Computed values

Hg3SeTe2 in Imm2 was studied in DFT (PBEsol), where its bulk modulus equals 45 GPa. Within PET-OMat-S+D3(BJ) (machine-learned potential), Ge3Si3N8 in C2 is found to have a bulk modulus of 224 GPa. Within SevenNet-0 (machine-learned potential), CdFeSe2 in Cm (remark: doubtful) is found to have a bulk modulus of 37 GPa. Hg2STe in P3m1 was studied in DFT (PBEsol), where its bulk modulus equals 48 GPa. cubic tin(IV) oxide in Pa-3 was studied in r2SCAN meta-GGA, where its bulk modulus equals 239 GPa. Measurements on SnO2 (Pa-3) find a bulk modulus of 252 GPa (powder, multi-anvil X-ray diffraction). Hf2SnSiO8 in I-4m2 was studied in DFT (PBEsol), where its bulk modulus equals 208 GPa. delafossite CuAlO2 in R-3m was studied in SevenNet-0 (machine-learned potential), where its bulk modulus equals 164 GPa. Experimentally, CuAlO2 (R-3m) has a bulk modulus of 200 GPa (high-pressure X-ray diffraction). zinc blende ZnSe in F-43m was studied in r²SCAN+D3(BJ), where its bulk modulus equals 69 GPa. As measured, it has a bulk modulus of 62 GPa (zincblende, ultrasonic). In2GaAlSe6 in P-6m2 was studied in DFT (PBEsol), where its bulk modulus equals 65 GPa. Within CHGNet 0.3.0 (machine-learned potential), Sr3HfSn2O9 in P4/mmm is found to have a bulk modulus of 158 GPa. CeZrNi4 in F-43m was studied in PET-OMat-S (machine-learned potential), where its bulk modulus equals 130 GPa. aluminum orthotantalate (AlTaO4) in Cmmm was studied in MACE-MPA-0 (machine-learned potential), where its bulk modulus equals 202 GPa. Ba2TiPbO6 in Amm2 was studied in SevenNet-0 (machine-learned potential), where its bulk modulus equals 87 GPa. Within PET-OMat-S (machine-learned potential), W6PtCu in Pm-3 is found to have a bulk modulus of 269 GPa. Within DFT (PBEsol), ThPtSn in F-43m is found to have a bulk modulus of 120 GPa. Al3P2As in P3m1 was studied in MACE-MPA-0 (machine-learned potential), where its bulk modulus equals 93 GPa. TiPdNi2Si8 in Cmmm was studied in PET-OMat-S (machine-learned potential), where its bulk modulus equals 125 GPa. Within DFT-LDA, Si4Ge3C in P-43m is found to have a bulk modulus of 104 GPa. Within PET-MAD-S 1.6 (machine-learned potential), Pb5C4Ge in Imm2 is found to have a bulk modulus of 71 GPa. LiZnAlF6 in P312 was studied in PW91, where its bulk modulus equals 85 GPa. Sr3ZnFe2O6 in P4/mmm was studied in SevenNet-l3i5 (machine-learned potential), where its bulk modulus equals 94 GPa. In8GeSiO16 in P-1 was studied in MACE-MPA-0+D3(BJ) (machine-learned potential), where its bulk modulus equals 73 GPa. yttrium monoaluminate (YAlO3) in Imma was studied in DFT (PBE), where its bulk modulus equals 185 GPa. In the lab, YAlO3 (Pnma) shows a bulk modulus of 192 GPa. TiNb5W2C4 in Pm was studied in PET-MAD-S 1.6 (machine-learned potential), where its bulk modulus equals 227 GPa. VPtSi in F-43m (cell parameters taken from VRuSi) was studied in PET-OMat-S (machine-learned potential), where its bulk modulus equals 200 GPa. Within SevenNet-0 (machine-learned potential), NaCl-type zirconium monoarsenide is found to have a bulk modulus of 128 GPa. Within PET-OMAD-S (machine-learned potential), InAl2As2P in P3m1 is found to have a bulk modulus of 65 GPa. Within SevenNet-l3i5 (machine-learned potential), InAl2P3 in P3m1 is found to have a bulk modulus of 68 GPa. wurtzite gallium mononitride in P63mc was studied in DFT (PBE), where its bulk modulus equals 174 GPa. In experiments on it, the bulk modulus is 187 GPa (wurtzite, high-pressure X-ray diffraction). Within DFT (PBE), tungsten mononitride (WN) in P63/mmc is found to have a bulk modulus of 381 GPa. In the lab, WN (P-6m2) shows a bulk modulus of 383 GPa. Within GFN1-xTB (tight binding), Pb7SeTe6 in C2/m is found to have a bulk modulus of 95 GPa. CdHgSTe in P3m1 was studied in PET-OMat-S (machine-learned potential), where its bulk modulus equals 39 GPa.